How well do first-principles methods describe PrGa (Cmcm)?

### Volume
| source | value | notes |
|---|---|---|
| measured | 26.45 Å³/atom | diffraction |
| r2SCAN | 26.97 Å³/atom | calculated |